First-principles data

1. ZrReS4, Nb substituting for Re in a sheet, 1 in 6: r²SCAN unit-cell parameter a 6.844 Å, lattice parameter b 11.97 Å, thickness between the outermost atoms 3.266 Å, mean distance between the dopant and its 7 nearest neighbours 2.580 Å, per-atom area change ΔA/A0 1.108 %
2. MoNb, slab cut parallel to the (110) plane, film thickness ~9 Å: PBEsol unit-cell parameter a 4.514 Å, lattice parameter b 6.384 Å, ⟨dNN⟩ 2.666 Å, thickness between the outermost atoms 6.780 Å
3. ZrSi2O6 (space group C2/c): HSE06 unit-cell parameter a 9.917 Å, lattice parameter b 9.189 Å, unit-cell parameter c 5.384 Å, volumetric mass density 3.487 g/cm3, ⟨dNN⟩ 1.660 Å, conventional unit-cell parameter β 109.1 °
4. stannite-type CuGaS4Zn2, Br replacing S, with 6.25% bromine: r²SCAN unit-cell parameter a 5.389 Å, unit-cell parameter c 10.79 Å, mean distance between the dopant and its 4 nearest neighbours 2.623 Å, ΔV/V (per-atom volumes) 2.681 %
5. L12 Mn3Sb (space group Pm-3m): r²SCAN unit-cell parameter a 4.063 Å, volumetric mass density 7.096 g/cm3, ⟨dNN⟩ 2.873 Å, closest atom–atom distance 2.873 Å; vs experiment: a = 3.998 Å (X-ray diffraction)
6. CsHgNaS2 (space group Cmme): r²SCAN unit-cell parameter a 6.612 Å, lattice parameter b 14.83 Å, unit-cell parameter c 6.270 Å
7. Rh4Ni (space group I4/m): r²SCAN unit-cell parameter a 5.933 Å, unit-cell parameter c 3.745 Å, volumetric mass density 11.85 g/cm3, ⟨dNN⟩ 2.634 Å, average distance between Rh and its 12 nearest neighbours 2.653 Å
8. Co2NiRb2S4 (space group Fmmm), Fe replacing Ni, site fraction 1/4: HSE06 unit-cell parameter a 5.877 Å, lattice parameter b 9.940 Å, unit-cell parameter c 14.22 Å, mean distance between the dopant and its 4 nearest neighbours 2.250 Å, ΔV/V (per-atom volumes) 0.448 %
9. CoIr6Ru5 (space group Immm): r²SCAN unit-cell parameter a 3.792 Å, lattice parameter b 7.605 Å, unit-cell parameter c 11.39 Å, volumetric mass density 17.36 g/cm3, ⟨dNN⟩ 2.668 Å, average distance between Ir and its 12 nearest neighbours 2.685 Å
10. Bi2Sb2SeTe5 (space group Cm), S replacing Te (site 3 of 5), site fraction 1/15: rev-vdW-DF2 unit-cell parameter a 7.462 Å, lattice parameter b 4.312 Å, unit-cell parameter c 20.27 Å, mean distance between the dopant and its 3 nearest neighbours 2.775 Å, ΔV/V (per-atom volumes) -1.115 %
11. Al2GdSi2 (space group P-3m1), Y replacing Gd, site fraction 1/6: PBEsol unit-cell parameter a 4.173 Å, unit-cell parameter c 6.557 Å, mean distance between the dopant and its 6 nearest neighbours 2.939 Å, ΔV/V (per-atom volumes) -0.161 %
12. Mg3HfTi2N6 (space group C2/m), S substituting for N (site 2 of 2), 1 in 18: r²SCAN unit-cell parameter a 5.376 Å, lattice parameter b 9.308 Å, unit-cell parameter c 5.402 Å, mean distance between the dopant and its 6 nearest neighbours 2.387 Å, ΔV/V (per-atom volumes) 3.594 %
13. Ag2In2STe3 (space group C2), As substituting for S, 1 in 4: r²SCAN unit-cell parameter a 14.02 Å, lattice parameter b 6.361 Å, unit-cell parameter c 6.309 Å, mean distance between the dopant and its 4 nearest neighbours 2.573 Å, ΔV/V (per-atom volumes) 0.415 %
14. Ni8In2Bi (space group P4/mmm), Au substituting for Ni (site 2 of 3), 1 in 32: r²SCAN unit-cell parameter a 3.731 Å, unit-cell parameter c 11.02 Å, mean distance between the dopant and its 12 nearest neighbours 2.688 Å, ΔV/V (per-atom volumes) 1.462 %
15. FeNi5Pt2 (space group Cmmm): PBEsol unit-cell parameter a 7.216 Å, lattice parameter b 7.238 Å, unit-cell parameter c 3.607 Å
16. CuMgY (space group C2/m), Ag replacing Mg, site fraction 1/12: r²SCAN unit-cell parameter a 10.29 Å, lattice parameter b 3.962 Å, unit-cell parameter c 7.474 Å, mean distance between the dopant and its 11 nearest neighbours 3.098 Å, ΔV/V (per-atom volumes) -1.104 %
17. Ga4Ir2RuSr (space group R-3m), Ba replacing Sr, site fraction 1/4: r²SCAN unit-cell parameter a 4.219 Å, unit-cell parameter c 27.93 Å, mean distance between the dopant and its 6 nearest neighbours 3.263 Å, ΔV/V (per-atom volumes) 1.531 %
18. CdHg2S4Zn (space group P3m1), Bi replacing Cd, site fraction 1/4: r²SCAN unit-cell parameter a 4.104 Å, unit-cell parameter c 13.68 Å, mean distance between the dopant and its 4 nearest neighbours 2.708 Å, ΔV/V (per-atom volumes) 3.095 %
19. Cu3Nb2O8 (space group P-1), Cl replacing O (site 3 of 4), with 6.25% chlorine: r²SCAN (remark: not the ground state) unit-cell parameter a 5.315 Å, lattice parameter b 5.564 Å, unit-cell parameter c 6.124 Å, mean distance between the dopant and its 3 nearest neighbours 2.343 Å, ΔV/V (per-atom volumes) 4.976 %
20. chalcopyrite CdGeP2, Se replacing P, site fraction 1/16: r²SCAN unit-cell parameter a 5.772 Å, unit-cell parameter c 10.95 Å, mean distance between the dopant and its 4 nearest neighbours 2.623 Å, ΔV/V (per-atom volumes) 1.545 %
21. BCo2LaP (space group I4mm): r²SCAN unit-cell parameter a 3.645 Å, unit-cell parameter c 10.90 Å
22. Cu2SiTe3 (space group Cc): r²SCAN unit-cell parameter a 7.227 Å, lattice parameter b 12.60 Å, unit-cell parameter c 7.245 Å
23. CrIr6Ti (space group P-6m2): r²SCAN unit-cell parameter a 5.434 Å, unit-cell parameter c 4.342 Å
24. NNi2Si2Sr (space group I4/mmm): r²SCAN unit-cell parameter a 3.827 Å, unit-cell parameter c 11.83 Å